How well do first-principles methods describe CuAl2-type AgIn2?

Lattice constant a. Calculations give 6.809 Å with GGA-PBEsol, 6.949 Å with GGA-PBE and 6.857 Å with r²SCAN. Experiment gives 6.883 Å (CuAl2 type), 6.881 Å (X-ray diffraction), 6.869 Å (tetragonal) and 6.87 Å (γ, CuAl2 type (C16)).

Band gap. Calculations give 0.00 eV with revPBE, 0.00 eV with r2SCAN-L, 0.00 eV with r²SCAN, 0.00 eV with HSEsol, 0.00 eV with TM, 0.00 eV with GGA-PBE, 0.00 eV with GGA-PBEsol, 0.00 eV with HSE, 0.00 eV with WC, 0.00 eV with r2SCAN+D3(BJ)-ATM+SOC, 0.00 eV with TASK, 0.00 eV with HISS+SOC, 0.00 eV with DFT-LDA and 0.00 eV with PBEsol+SOC. Measurements give 0 eV (C16, a metal, no gap).